At the HSE06 level, In2TiZnN (P4/mmm) shows a theoretical band gap of 0.0 eV. According to HSE06, the CoGeLaN (100) surface (P4/nmm, tetragonal) (7.6 Å slab) has a theoretical band gap of 0.0 eV. At the vdW-DF3-opt1 level, the MoTa (100) surface (P4/nmm, tetragonal) (4.8 Å slab) shows a theoretical band gap of 0.0 eV. At the HSE06 level, the Cl6LiRbSn (11-20) surface (P312, trigonal) (6.5 Å slab) shows a theoretical band gap of 4.4 eV. At the HSE12s level, the anticotunnite dilithium oxide (001) surface (14.6 Å slab) shows a theoretical band gap of 4.1 eV. When bulk Li2O (Fm-3m) is measured, the band gap is 8.0 eV (single crystal). According to SOGGA, Co4FeSb4 (I4/m, tetragonal) has a theoretical band gap of 0.0 eV. According to r2SCAN, Pd3Ni3GeSi2 (P-62m) has a theoretical band gap of 0.0 eV. According to HSE06, H2SeZr (R3m, rhombohedral) has a theoretical band gap of 0.9 eV. According to HSE06, a slab model of the (10-10) surface of Co5Fe6Ni (~10 Å slab cut parallel to {211} of the cubic parent structure, with Pt occupying the outermost Fe sites) has a theoretical band gap of 0.0 eV. According to HSE06, the wolframite-type gallium orthotantalate (001) surface (12.4 Å slab) has a theoretical band gap of 4.6 eV. In experiments on bulk GaTaO4 (P2/c), the band gap is 4.61 eV (powder, diffuse reflectance). According to r2SCAN, AgPrSb2 (P4/nmm, tetragonal) has a theoretical band gap of 0.0 eV. At the HISS level, CrMoTiV5 (Immm, orthorhombic) shows a theoretical band gap of 0.0 eV. According to HSE06, a (10-10) film of Fe3Al (about 9 Å thick ({10-10} on the underlying hexagonal axes), with Mn for the outermost Fe) has a theoretical band gap of 0.0 eV. According to HISS+SOC, the (100) surface of In5PAs2Sb2 (Imm2) (6.6 Å film) has a theoretical band gap of 1.0 eV. At the HSE06 level, the AuLuSi (11-20) surface (P-6m2, hexagonal) (6.4 Å slab) shows a theoretical band gap of 0.0 eV. At the HSE06 level, Fe2NiPt6 (Fmmm, orthorhombic) shows a theoretical band gap of 0.0 eV. At the r2SCAN level, the Ag2Au8Sc (100) surface (C2/m, monoclinic) (14.3 Å slab) shows a theoretical band gap of 0.0 eV. At the HSE06 level, the (100) surface of Cu2InAlTe4 (I-4) (9.1 Å film) shows a theoretical band gap of 1.7 eV. According to HSE06, Sr5Ca2 (C2/m) has a theoretical band gap of 0.0 eV. According to r2SCAN, the AsBiK6 (11-20) surface (P-6m2, hexagonal) (11.9 Å slab) has a theoretical band gap of 0.3 eV. At the HSE06 level, AuCu (Pm-3m, cubic) shows a theoretical band gap of 0.0 eV. According to TASK, the (11-20) surface of GaSiO3 (P-31m) (9.4 Å film) has a theoretical band gap of 5.0 eV. At the HSE06 level, the lanthanum pyrosilicate (110) surface (C2/m, monoclinic) (5.7 Å slab) shows a theoretical band gap of 5.0 eV. According to LDA (VWN), Au2BiInSn (C2/m, monoclinic) has a theoretical band gap of 0.0 eV. According to HSE06, the Ga5NiPdSr (010) surface (Imm2, orthorhombic) (14.2 Å slab) has a theoretical band gap of 0.0 eV. According to r2SCAN, CPbTi2 (C2/m, monoclinic) has a theoretical band gap of 0.0 eV. At the HSE06 level, AgF5HSb (I4mm, tetragonal) shows a theoretical band gap of 3.4 eV. At the HSE06 level, KZrO3 (C2/m) (remark: doubtful: two programs disagree under PBEsol) shows a theoretical band gap of 4.9 eV. According to HSE06, the CaCl4CsRb (100) surface (I4mm, tetragonal) (5.3 Å slab) has a theoretical band gap of 6.1 eV. At the HSE06 level, AlCa4Zn2 (R-3m, rhombohedral) shows a theoretical band gap of 0.0 eV. At the PBEsol level, the PtZn3 (100) surface (I4/mmm, tetragonal) (7.6 Å slab) shows a theoretical band gap of 0.0 eV. According to HISS, N3Y4 (R-3m, rhombohedral) has a theoretical band gap of 0.0 eV.